Ag3CuSr4Zn2 in Cm by DFT-r2SCAN -> V/N 27 Å³/atom
Mo6W in I4/mmm by EAM (force field) -> V/N 16 Å³/atom
Cd3Hg2S6Zn in P1 by DFT-r2SCAN -> V/N 25 Å³/atom
ordered ZnSe0.6Te0.4 in R3m by DFT-HSE06 -> V/N 25 Å³/atom
ordered Sn0.5Ge0.25Si0.25 in I-42d by r2SCAN+rVV10+SOC -> V/N 28 Å³/atom
As2B4GaP2Sb in P1 by PET-OMAD-S (machine-learned potential) -> V/N 15 Å³/atom
chalcopyrite AgGaS2 in I-42d by DFT-PBEsol -> V/N 21 Å³/atom [observed: volume 21.15 Å³/atom (diffraction)]
Cu3Ni2Pt in R-3m by DFT-PBEsol -> V/N 12 Å³/atom